DFT results

Q: What does DFT-PBE give for ordered Pd2Ge0.5Si0.5 (C2/m) (using the Ni4GeSi cell parameters)?
A: The mean distance to the nearest neighbour is 2.359 Å and the mean distance from the Pd site to its first shell of neighbours is 2.565 Å.

Task: estimate the DFT-r2SCAN result for Ta3SbS10 (P4mm).
Answer: density of states within about 0.4 eV of the Fermi level 0.255 states/eV per atom

Task: estimate the DFT-PBE result for ordered Mg0.5Hg0.5Se (P3m1).
Answer: shear modulus (Hill average) 14.31 GPa, Young's modulus (Hill average) 38.69 GPa, elastic constant C11 64.92 GPa, elastic constant C12 37.26 GPa and elastic constant C13 29.15 GPa

Task: estimate the optB88-vdW result for ordered Hf0.25Zr0.375Ti0.375Si (Pmm2) (remark: doubtful: it includes the strain energy of another functional's geometry).
Answer: formation energy -0.45 eV per atom

Q: What does PET-OMat-S (machine-learned potential) give for TiCoSi4 (Amm2)?
A: The formation energy is -0.29 eV per atom.

Task: estimate the r²SCAN+rVV10 result for SnGe2N4 (Imma) (+2% biaxial strain in the (001) plane).
Answer: mean electron effective mass 0.16 electron masses

Q: What does DFT-PBE give for 1T-NiTe2 (P-3m1) (remark: doubtful: it includes the strain energy of another functional's geometry)?
A: The energy relative to the Pa-3 structure is -53.90 meV/atom.

Task: estimate the revTPSS result for CrSb2 (Pnn2) (-3.6% uniaxial strain along [010]).
Answer: density of states within about 0.4 eV of the Fermi level 0.310 states/eV per atom and largest spin moment on one atom 2.548 μB
When unstrained CrSb2 (orthorhombic marcasite, Pnnm) is measured, the ordered moment is 1.9 μB (for Cr, neutron diffraction).